* ordered CdS0.5Se0.5 (Pm, no. 6), bismuth at the selenium position (site 2 of 4), site fraction 1/8: GGA-PBE calculated E_LUMO − E_HOMO 0.000 eV
* tetragonal Nb4N3 (100) surface, 4.4 Å thick film: GGA-PBEsol average distance from each atom to its closest neighbor 2.132 Å, film thickness (nucleus to nucleus) 2.563 Å, smallest interatomic separation 2.111 Å
* W2MoSi6 (C222), neutral Mo-on-W antisite, 36-atom cell, from the pure elements: GGA-PBEsol E_f -0.59 eV
* YPaO4 (110) surface (I41/amd, no. 141), 5.7 Å thick film: r²SCAN IP 4.78 eV
* 4H-carborundum (P63mc, no. 186), antimony at the silicon position (site 2 of 2), site fraction 1/16: GGA-PBE (remark: doubtful) substitution energy 4.65 eV
* α-thorium disilicide (110) surface, 5.8 Å thick film: r2SCAN+SOC calculated E_gap 0.00 eV; vs lab value: bulk ThSi2 (ThSi2 type (tI12), I41/amd): band gap 0 eV (a metal, no gap)
* rocksalt caesium chloride: PBE+D3 volume per atom 43.7 Å^3/atom; vs lab value: volume 43.24 Å³/atom (diffraction)
* Sc2AlInN4 (Cm), (010) surface, 6.3 Å film: GGA-PBEsol average distance from each atom to its closest neighbor 1.998 Å, film thickness (nucleus to nucleus) 5.082 Å, smallest interatomic separation 1.884 Å
* α-BFO, lead at the bismuth position, site fraction 1/6: GGA-PBE unit cell dimension a 5.599 Å, lattice parameter c 13.98 Å, average nearest-neighbor distance at the 6-coordinate dopant site 2.571 Å, relative change in mean atomic volume -0.962 %
* ordered TaS0.5Se1.5 (Pm, no. 6): PBE+D3(BJ) D(E) averaged from about 0.2 eV below to about 0.2 eV above E_F 0.702 states/eV per atom
* ordered SnSe0.5Te0.5 (C2/m, no. 12): PET-OMat-S (machine-learned potential) E_form -0.36 eV atom⁻¹
* SnGeSiN4 (010) surface (P21/m, no. 11), 4.7 Å thick film: PBE+D3(BJ) (remark: doubtful: it includes the strain energy of another functional's geometry) surface energy 2.15 J m⁻²